DFT results

Formula  Space group  System  experimental value  Functional  Remark  Result
antiperovskite Ba3SnO  -  at a pressure of 4 GPa  Ba3SnO (Pm-3m) at ambient pressure: volume = 32.34 Å³/atom (diffraction)  MACE-MPA-0 (machine-learned potential)  -  volume 30.6 Å³ per atom
Ag2SnS2Te  Cmc21  +0.5% [100] uniaxial strain  -  HSE06 hybrid DFT  -  theoretical band gap 1.21 eV
LiBiO3  R3c  -  LiBiO3 (Pccn): optical gap = 1.8 eV (diffuse reflectance)  HSE06@PBE  -  theoretical minimum direct energy gap 1.954 eV
Ba4Al2Ge2AsP  Pm  -  -  r2SCAN meta-GGA  -  heat of formation -0.86 eV per atom
HfMoWN3  Imm2  -  -  SOGGA  -  electronic density of states near the Fermi level (within about 0.2 eV) 0.548 states/eV per atom
KSrGeO3F  P-6m2  -  -  DFT (PBEsol)  -  volume 18.9 Å³ per atom
Cd5Mg2STe6  Cm  -  -  r2SCAN meta-GGA  -  D_calc 5.043 g cm⁻³; average nearest-neighbor distance ⟨d_NN⟩ 2.725 Å; a-axis length 15.05 Å; lattice parameter b 4.558 Å; unit-cell parameter c 13.58 Å; conventional unit cell angle β 95.38 °
Mn8Co10NiPd  I4/mmm  at a pressure of 7.5 GPa  -  DFT (PBEsol)  -  net spin moment 1.65 μB/atom
CsMg3CdSb3  Pmm2  -  -  DFT (PBEsol)  -  theoretical minimum direct energy gap 0.631 eV
MgMoN2  P63/mmc  +3% biaxial strain in the (0001) plane  -  optB88-vdW  doubtful: the gap is so narrow that the bands may be inverted  reciprocal of the direction-averaged inverse hole effective mass 0.405 m_0
Ca2LiGa3Al4  P-4m2  at the lattice parameters of Ca2CuGa3Al4  -  WC  -  electronic density of states near the Fermi level (within about 0.2 eV) 0.235 states/eV per atom
TiGeO4  I-4m2  -  -  r2SCAN meta-GGA  -  Hill-averaged shear modulus G_H 76.45 GPa; aggregate Young's modulus Y (VRH) 203.9 GPa; second-order elastic constant C11 367.5 GPa; second-order elastic constant C12 121.6 GPa; second-order elastic constant C13 152.5 GPa
MgCd3SeTe3  P3m1  -  -  SCAN  -  E_onset (α = 10 μm⁻¹) 2.646 eV; reflectance R at λ = 589 nm 24.32 %; refractive index at 589 nm 2.928; imaginary part of the refractive index at 589 nm 0.211; refractive index at 193 nm 1.709; imaginary part of the refractive index at 193 nm 2.018
dicopper tin trisulfide  P-3m1  -  -  PET-MAD-S 1.6 (machine-learned potential)  without LO-TO splitting  top zone-centre optical mode 300 1/cm
RbAgF6  R-3m  -  -  MGGAC  doubtful  reciprocal of the direction-averaged inverse hole effective mass 4.707 m_0
V3NbAl2N2  P3m1  -  -  PET-MAD-S 1.6 (machine-learned potential)  -  lowest q = 0 optical phonon frequency ν_opt (minus sign if imaginary) 91.57 1/cm
Hg5Cu3  P4/mmm  -  -  r²SCAN+SOC  -  heat of formation 0.14 eV per atom
TiCo7  P-6m2  -  -  MS-B86bl  doubtful  heat of formation -0.06 eV per atom
AsAt3  R-3  -  -  r²SCAN+D3(BJ)  -  lowest q = 0 optical phonon frequency ν_opt (minus sign if imaginary) 32.79 1/cm
Mo2W2S7Te  P3m1  -  -  HSE06+D3(BJ)  -  theoretical minimum direct energy gap 1.484 eV
NiPtPdCu  F-43m  -  -  r2SCAN meta-GGA  -  heat of formation -0.08 eV per atom
MgAg2TeSe4  Imma  +1% isotropic strain within the (010) plane  -  HSE06 hybrid DFT  -  electronic density of states near the Fermi level (within about 0.4 eV) 0.147 states/eV per atom
strontium metaborate  Cccm  -  -  DFT (PBEsol)  -  bulk elastic modulus 102 GPa
CaMnAlIn2  P4/mmm  at the lattice parameters of BaMnAlIn2  -  r2SCAN meta-GGA  doubtful  net spin moment 0.40 μB/atom
Ba2PtNi3  R-3m  -  -  HSE06 hybrid DFT  -  bulk elastic modulus 82 GPa
dicobalt boride  I4/mcm  at a pressure of 7.5 GPa  Co2B (I4/mcm) at ambient pressure: density = 8100 kg/m³; Co2B (tetragonal, I4/mcm) at ambient pressure: a = 5.006, c = 4.212 Å  r2SCAN meta-GGA  -  a-axis length 4.884 Å; unit-cell parameter c 4.214 Å; D_calc 8.504 g cm⁻³; average nearest-neighbor distance ⟨d_NN⟩ 2.100 Å; shortest Co–neighbor distance in the first coordination shell 2.100 Å; longest Co–neighbour distance in the first coordination sphere 2.672 Å
Li2MgSiTe4  I-4  -  -  HSE12  -  volume 30.5 Å³ per atom
TaPt4S7Se3  P3m1  +2.25% shear strain between [1-100] and [0001]  -  rev-vdW-DF2  -  electronic density of states near the Fermi level (within about 0.4 eV) 0.249 states/eV per atom; E(ε) − E(0) 0.719 meV atom⁻¹; tangential stress 0.521 GPa
Pb2HfTiO6  P4/mmm  P4/mmm ordering, 67% unlike pairs  -  PBEsol+U  -  theoretical band gap 2.23 eV
TiNb  Pmm2  -  -  HISS  doubtful: it relaxed to a cell whose proportions differ from the given one's by over 8%  electronic density of states near the Fermi level (within about 0.2 eV) 0.880 states/eV per atom
AgAu2InBi2  P-4m2  -  -  DFT (PBEsol)  -  lowest q = 0 optical phonon frequency ν_opt (minus sign if imaginary) 29.07 1/cm
Ca2GdIr  Cmcm  -  -  SevenNet-0 (machine-learned potential)  without LO-TO splitting  top zone-centre optical mode 174 1/cm